Calculated properties

- Ba1 Sn1 Te2 in P4/mmm: DFT (LDA) volume per atom 36.1 A^3/atom
- Bi1 Rb1 S1 Te1 in R3m: DFT (LDA) volume per atom 31.7 A^3/atom
- Pt1 S4 Se2 Zr2 in C2/m: r²SCAN+D3(BJ) volume per atom 22.5 A^3/atom
- TaN in Pm-3m: DFT (r2SCAN) volume per atom 12.7 A^3/atom [experimental value: TaN (P6/mmm): volume = 11.28 Å³/atom (diffraction)]
- MoSi2-type Au2Al in I4/mmm, +0.5% biaxial strain in the (001) plane: EAM (force field) volume per atom 17.4 A^3/atom
- Cd1 Pb2 S1 Se2 in Imm2: PET-MAD-S 1.6 (machine-learned potential) volume per atom 26.3 A^3/atom
- Ti2C in R-3m: GFN1-xTB (tight binding) volume per atom 12.7 A^3/atom
- spinel ZnGa2O4, uniaxially strained by -1.5% along [111]: r²SCAN+D3(BJ)-ATM volume per atom 10.2 A^3/atom
- In1 Sn4 Sr1 in C2/m: DFT (LDA) volume per atom 27.6 A^3/atom
- C1 Mo1 N1 Ti1 in Pmm2: TM volume per atom 10.2 A^3/atom
- BiCuSeO in P4/nmm, at 3 GPa: DFT (r2SCAN) volume per atom 16.8 A^3/atom
- Ag5 Cd1 Sr1 in I-4m2: DFT-PBEsol volume per atom 20.1 A^3/atom